{"formula": "Nb4Zn3", "sg": "P6/mmm", "xc": "PET-OMAD-S (machine-learned potential)", "remark": "without LO-TO splitting", "maximum zone-center phonon frequency (no LO-TO splitting) [cm-1]": 293}
{"formula": "IrCr2BiO8", "sg": "Cmmm", "xc": "DFT-r2SCAN", "remark": "doubtful", "formation energy from the elements [eV atom⁻¹]": -1.6}
{"formula": "Cu6GeO8", "sg": "Fm-3m", "case": "at 6 GPa", "xc": "AM05", "electronic DOS in a window of about ±0.4 eV centered on the Fermi energy [states/eV per atom]": 0.408}
{"formula": "CuNb", "sg": "Pm-3m", "xc": "PET-OMat-S (machine-learned potential)", "average volume per atom [Å³/atom]": 15}
{"formula": "tantalum pentoxide", "sg": "Cmmm", "case": "+1.8% shear strain between [001] and [100]", "xc": "DFT-HSE06", "theoretical smallest direct gap [eV]": 4.265, "energy relative to the unstrained structure [meV/atom]": 0.956, "τ [GPa]": 1.227, "experimental value": "unstrained Ta2O5 (Amm2): band gap = 4.0 eV (powder, diffuse reflectance)"}
{"formula": "WTi2S6", "sg": "P-6m2", "xc": "DFT (LDA)", "formation energy from the elements [eV atom⁻¹]": -1.4}
{"formula": "Zr2Mo2CN3", "sg": "Imm2", "xc": "DFT-r2SCAN", "remark": "doubtful: it includes the strain energy of another functional's geometry", "formation energy from the elements [eV atom⁻¹]": -0.8}
{"formula": "Y5NiSe4", "sg": "I4/m", "xc": "DFT-r2SCAN", "electronic DOS in a window of about ±0.2 eV centered on the Fermi energy [states/eV per atom]": 0.663}
{"formula": "Ga2Al5P4As3", "sg": "R3m", "case": "on the lattice of In2Al5P4As3", "xc": "DFT-PBEsol", "theoretical smallest direct gap [eV]": 1.191}
{"formula": "Ta4Mo3Ir", "sg": "Pmmm", "xc": "DFT-r2SCAN", "average volume per atom [Å³/atom]": 16}
{"formula": "Y2Ni4AlGe3", "sg": "P-4m2", "case": "+3% uniaxial strain along [100], other dimensions held", "xc": "DFT-r2SCAN", "electronic DOS in a window of about ±0.2 eV centered on the Fermi energy [states/eV per atom]": 0.587, "energy relative to the unstrained structure [meV/atom]": 9.091, "uniaxial stress (+ tensile, − compressive) [GPa]": 5.975}
{"formula": "GeSiC", "sg": "Ima2", "case": "at 9 GPa", "xc": "DFT-r2SCAN", "average volume per atom [Å³/atom]": 13}
{"formula": "epsilon-cobalt monosilicide", "case": "+2% uniaxial strain along [111], other dimensions held", "xc": "DFT-PBEsol", "energy relative to the unstrained structure [meV/atom]": 5.184, "uniaxial stress (+ tensile, − compressive) [GPa]": 7.705}
{"formula": "Na12Li2Mn2O9", "sg": "P-3", "xc": "PBE+U", "magnetic moment [μB/atom]": 0.4}
{"formula": "Sr6IrO", "sg": "P-31m", "case": "+1.6% uniaxial strain along [0001]", "xc": "vdW-DF2", "electronic DOS in a window of about ±0.2 eV centered on the Fermi energy [states/eV per atom]": 0.606, "energy relative to the unstrained structure [meV/atom]": 1.859, "uniaxial stress (+ tensile, − compressive) [GPa]": 0.876}
{"formula": "Mo2WGe2", "sg": "P4/mbm", "xc": "DFT-PBEsol", "lowest zone-center optical phonon frequency (negative if imaginary) [cm-1]": -85.99}